Calculated properties

Compound; Space group; Functional; ΔEf [eV/atom]; expt.
cesium monosilicide; P-43n; r2SCAN; -0.2; -
Li3Mn2Ga2Te7; C2; r2SCAN; -0.7; -
Ni3Pd; P63/mmc; r2SCAN; 0.1; -
Ba2Sb2Te5; Pbam; r2SCAN; -1.0; -
Y3O4; Fd-3m; r2SCAN; -3.5; -
NaHg4SbTe3; P-43m; r2SCAN; -0.3; -
anatase hafnium oxide; -; r2SCAN+U; -3.9; HfO2 (P21/c): formation enthalpy = -1145 kJ/mol (298 K, Barin thermochemical tables)
ZnSnSb2; Pmma; r2SCAN+rVV10; 0.0; -
GeSiSe4; P2_1/c; r2SCAN+rVV10; -0.4; -
Al5Cr3O12; P321; r2SCAN+U; -3.0; -
AcInTeSe; I-4m2; rev-vdW-DF2; -1.2; -
NiZnAsBr; Pmmn; r2SCAN+rVV10; -0.4; -
BaSnMoO6; Pc; r2SCAN; -2.4; -
(O2)Te16O32F30; P1; HSE06; -1.3; -
LiBC; P63/mmc; r2SCAN; -0.4; -
MgB50C2; P-4; r2SCAN; 0.0; -
CaMgCoSnS4; Pm; r2SCAN; -1.2; -
Mn3PdF8; P2; r2SCAN+U; -2.6; -
Cs4CuGaSe4; I222; r2SCAN+rVV10; -1.1; -
AgInS2; P63mc; r2SCAN; -0.5; -
FeCoAl3; P4mm; r2SCAN; -0.4; -
TiGe5; P21/m; r2SCAN; -0.1; -
Sm2YCuO5; P-6m2; r2SCAN; -3.2; -
Sr2LaO3; P-6m2; r2SCAN; -2.9; -